half-Heusler TiRhSb by r2SCAN+rVV10 => net magnetic moment μ 0.00 μ_B/atom
double perovskite barium yttrium tantalate [Fm-3m, cubic] by an estimate of Eu²⁺'s light (r2SCAN+U ΔSCF and a learned potential's force constants, scaled to measurement) => estimated energy of the Eu(II) 5d → 4f emission transition 3.00 eV
ReIrSi3 [Pcca] by r²SCAN => ΔHf -0.51 eV/atom
intermetallic TiCoBi [F-43m, cubic] by r²SCAN => net magnetic moment μ 0.00 μ_B/atom
gallium molybdenum selenide (GaMo4Se8) [Imm2, orthorhombic] by GGA-PBE => density ρ 6.62 g/cm^3, formation energy ΔEcp relative to the most competing phases 59 meV per atom, cohesion energy 4.35 eV/atom
lead hafnium oxide (PbHfO3) [Pnma, orthorhombic] by HSE06 => calculated minimum direct energy gap 3.79 eV [observed: PbHfO3 (perovskite, Pbam): band gap 3.4 eV (optical measurement)]
HoFeBS [P4/nmm], no spin by GGA-PBE => density ρ 7.39 g/cm^3, Fermi-level density of states 0.42 per eV per atom
lithium holmium antimonide (Li2HoSb) [Fm-3m, cubic] by r²SCAN (remark: 4f moments left out) => net magnetic moment μ 0.00 μ_B/atom
magnesium hafnium fluoride (MgHfF6) [Fm-3m, cubic] by G₀W₀@r2SCAN, before the exciton => calculated fundamental gap from G0W0 without electron–hole interaction 12.18 eV
B1 Li1 O8 S2 [P-4, tetragonal] by HSE06 => calculated minimum direct energy gap 8.90 eV
Cs2Mn2O3(SeO3)2 [R3m] by r2SCAN+U => net magnetic moment μ 0.00 μ_B/atom
cesium copper fluoride (CsCuF6) [R-3m, rhombohedral] by r²SCAN => density ρ 3.76 g/cm^3, formation energy ΔEcp relative to the most competing phases 23 meV per atom, cohesion energy 2.88 eV/atom
bismuth cobalt oxide (BiCoO4) [I41md, tetragonal] by r2SCAN+U => density ρ 7.75 g/cm^3, formation energy ΔEcp relative to the most competing phases 94 meV per atom
lanthanum palladium arsenide (LaPdAs) [P63/mmc, hexagonal] by r²SCAN => density ρ 7.90 g/cm^3, cohesion energy 5.03 eV/atom, Fermi-level density of states 0.12 per eV per atom
As1 In2 Sb1 [P-4m2, tetragonal] by HSE06+D3 => ΔHf -0.18 eV/atom
RbCdBr3 [Pm-3m] by r2SCAN+rVV10 => density ρ 4.46 g/cm^3, formation energy ΔEcp relative to the most competing phases 50 meV per atom, cohesion energy 2.73 eV/atom [observed: RbCdBr3 (NH4CdCl3 type, Pnma): density 4.68 g/cm³]
Si2O3Cl2 [P321] by r2SCAN+rVV10 => density ρ 1.80 g/cm^3, formation energy ΔEcp relative to the most competing phases 36 meV per atom, cohesion energy 5.44 eV/atom
cesium barium chloride (CsBaCl3) [Pm-3m, cubic] by r2SCAN0 => mean atomic volume 42.8 Å^3/atom
barium strontium sulfide (BaSr4S5) [Immm, orthorhombic] by r2SCANh => calculated band gap Eg 3.39 eV
Ba3 O4 Sn2 Te3 [R3m, rhombohedral] by DD-r2SCANH with spin-orbit coupling => DD-r2SCANH minimum direct gap minus fundamental gap 0.10 eV
lithium manganese antimonide (Li3MnSb2) [Ibam, orthorhombic] by r²SCAN => mean atomic volume 21.1 Å^3/atom
Ag1 Al1 S6 Si2 [P-4n2, tetragonal] by GGA-PBE => density ρ 2.60 g/cm^3, formation energy ΔEcp relative to the most competing phases 39 meV per atom, cohesion energy 4.02 eV/atom
lanthanum indium bromide (LaInBr4) [P2/c, monoclinic] by optB86b-vdW => calculated band gap Eg 2.08 eV
CsCr2F6 [C2] by PBE+U => calculated band gap Eg 1.82 eV
disilver sulfide (Ag2S) [Fd-3m, cubic] by r2SCAN+rVV10 => density ρ 7.49 g/cm^3, formation energy ΔEcp relative to the most competing phases 11 meV per atom, cohesion energy 3.24 eV/atom, Fermi-level density of states 0.02 per eV per atom [observed: Ag2S (P21/c): cohesive energy 3.03 eV per atom (heats of formation); Ag2S (acanthite, P21/c): density 7.2 g/cm³ (printed as specific gravity)]
lanthanum aluminum arsenide (La6Al2As7) [R-3, rhombohedral] by GGA-PBE => mean atomic volume 27.8 Å^3/atom
intermetallic RuBe3 [P63/mmc, hexagonal] by r²SCAN => ΔHf -0.33 eV/atom
dithallium carbonate (Tl2CO3) [C2/m, monoclinic] by r²SCAN => mean atomic volume 18.1 Å^3/atom
Rb2Co2O5 [Cccm] by r2SCAN+U => ΔHf -1.19 eV/atom
YHf2N2 [P-3m1] by r²SCAN => density ρ 10.39 g/cm^3, cohesion energy 6.77 eV/atom, Fermi-level density of states 0.529 per eV per atom
Zr2BeSiSb2 [P-4m2] by r²SCAN (remark: the magnetic order is undecided) => net magnetic moment μ 0.17 μ_B/atom
titanium aluminum silicide (TiAl2Si) [I-4m2, tetragonal] by r²SCAN => net magnetic moment μ 0.00 μ_B/atom